Calculated properties

Formula; Space group; Theory; Remark; Calculated bandgap energy [eV]; lab value
AlSi3C3N; Pmn21; hybrid DFT (HSE06); -; 2.26; -
HgSe; Pa-3; hybrid DFT (HSE06); -; 0.00; HgSe (F-43m): band gap 0.0 eV (zero-gap material)
YHgInS4; Imma; DFT (r2SCAN); -; 0.97; -
GaAlO3; Pna21; hybrid DFT (HSE06); -; 5.44; GaAlO3 (alloy, R-3c): band gap 6.45 eV (film, XPS energy-loss onset)
hexagonal La2O2S; P-3m1; hybrid DFT (HSE06); -; 4.11; -
Zn2NCl; Pna21; hybrid DFT (HSE06); -; 3.60; band gap 3.21 eV
LiSr3Ca2YMg11N12; Cm; DD-RSH-CAM with spin-orbit coupling; -; 3.49; -
La31SnO32Se8S16; Pmm2; DFT (r2SCAN); -; 0.83; -
Pd3Se; Cmcm; hybrid DFT (HSE06); -; 0.00; -
Ba3AlO3NHF; Pnma; hybrid DFT (HSE06); -; 4.78; -
B2SO6; P21/c; DFT (r2SCAN); -; 7.12; -
CdI2-type PtO2; -; optB86b-vdW; -; 1.32; PtO2 (P-3m1): band gap 1.3 eV (film, optical)
SmTa3O9; Pmc21; hybrid DFT (HSE06); 4f levels left out; 4.38; -
Cu16CdGa15Se16S15At; P1; r²SCANh; -; 1.52; -
Zn7Al22O40; P1; hybrid DFT (HSE06); -; 5.84; -
NaGaSe2; I4/mcm; hybrid DFT (HSE06); -; 2.64; -
Mg3AsN; Ibca; hybrid DFT (HSE06); -; 0.00; -
Zn4TeSe2S; I-42m; hybrid DFT (HSE06); -; 2.33; -
GdZn8In14AlSn8Sb32; P-4; r²SCAN+rVV10; -; 0.22; -
Tl3YF6; P21/c; hybrid DFT (HSE06); -; 5.06; -
PbGaF7; P21/c; DD-r²SCANH with spin-orbit coupling; -; 5.87; -
AcOCl; P4/nmm; hybrid DFT (HSE06); -; 5.79; -
MoSb2O8; P21; hybrid DFT (HSE06); -; 2.72; -
ordered Rb0.5Li0.5O; P21/m; hybrid DFT (HSE06); -; 4.36; -
KSc6Zr2N9; P63/mmc; DFT (r2SCAN); -; 0.75; -
Cu2Al3; P-3m1; DFT (r2SCAN); -; 0.00; -
MgGa2Te4; Pc; hybrid DFT (HSE06); -; 2.16; -
Ta2FeIrGeSb; Pmn21; hybrid DFT (HSE06); -; 1.47; -
RuOsS4; P21/c; hybrid DFT (HSE06); -; 0.85; -
Cu3PSe2S2; Pmn21; DD-RSH-CAM with spin-orbit coupling; -; 1.92; -
ordered Ba0.5Ca0.5H2; P-1; DD-RSH-CAM with spin-orbit coupling; -; 4.01; -
BaMgTe2; Pnma; hybrid DFT (HSE06); -; 2.40; -